Calculated properties

4H-germanium, +0.75% equibiaxial strain in (0001) by DFT (LDA) => mean atomic volume 22.1 Å3/atom [observed: unstrained Ge (Fd-3m): volume 22.64 Å³/atom (298 K, diffraction)]
Ge2Al2Te5 (space group P-3m1, trigonal) by DFT (LDA) => mean atomic volume 25.8 Å3/atom